r2SCAN gives Sc₂Zr₂CoNiZn₂ [I4mm, No. 107] (at 8 GPa) a length of lattice vector a of 4.455 Å, a c lattice constant of 12.89 Å, a crystal density of 6.758 g/cm3, an average nearest-neighbour interatomic distance of 2.696 Å, a minimum first-shell distance around Ni of 2.667 Å and a distance from nickel to the furthest atom in its first coordination sphere of 2.730 Å.

Experiment gives VSi2 (P6422) a = 4.56, c = 6.36 Å (C40) and a density of 4.7 g/cm³ (hexagonal). r2SCAN predicts that C40 VSi₂ [P6₄22, No. 181] has a length of lattice vector a of 4.532 Å, a c lattice constant of 6.321 Å, a crystal density of 4.746 g/cm3 and an average nearest-neighbour interatomic distance of 2.472 Å.

r2SCAN predicts that Ra₂YMoO₆ [Fm-3m, No. 225] has a length of lattice vector a of 8.475 Å, a crystal density of 7.998 g/cm3, an average nearest-neighbour interatomic distance of 2.210 Å, a minimum first-shell distance around Ra of 3.000 Å and a distance from radium to the furthest atom in its first coordination sphere of 3.000 Å.

r2SCAN gives Li₃TaSSe₃ [R3m, No. 160] a length of lattice vector a of 8.671 Å, a c lattice constant of 11.06 Å, a crystal density of 3.256 g/cm3, an average nearest-neighbour interatomic distance of 2.401 Å and an average distance between Li and its 4 nearest neighbours of 2.603 Å.

When Ca3GeO (Imma) is measured, a = 6.676, b = 9.441, c = 6.676 Å (single crystal, 100 K, single-crystal XRD, on the paper's own axes). HSE06 gives Ca₃GeO [Imma, No. 74] (+2.25% biaxial strain in the (001) plane) a length of lattice vector a of 6.816 Å, a lattice parameter b of 9.641 Å, a c lattice constant of 6.626 Å, a crystal density of 3.186 g/cm3, an average nearest-neighbour interatomic distance of 2.537 Å and a minimum first-shell distance around O of 2.383 Å.

r2SCAN gives NbRu₂Pt [P4/mmm, No. 123] a length of lattice vector a of 3.919 Å, a c lattice constant of 3.845 Å, a crystal density of 13.78 g/cm3, an average nearest-neighbour interatomic distance of 2.745 Å, a minimum first-shell distance around Ru of 2.745 Å and a distance from ruthenium to the furthest atom in its first coordination sphere of 2.771 Å.

r2SCAN+D3(BJ) gives InSbS₃ [Cmc2₁, No. 36] (+1.2% uniaxial strain along [010]) a length of lattice vector a of 3.775 Å, a lattice parameter b of 19.25 Å, a c lattice constant of 6.591 Å, a crystal density of 4.615 g/cm3, an average nearest-neighbour interatomic distance of 2.582 Å and a minimum first-shell distance around S of 2.547 Å.

r2SCAN predicts that YInGa₂N₄ [I-4, No. 82] (-1.2% biaxial strain in the (001) plane) has a length of lattice vector a of 4.832 Å, a c lattice constant of 9.445 Å, a crystal density of 6.012 g/cm3, an average nearest-neighbour interatomic distance of 2.022 Å, a minimum first-shell distance around In of 2.175 Å and a distance from indium to the furthest atom in its first coordination sphere of 2.175 Å.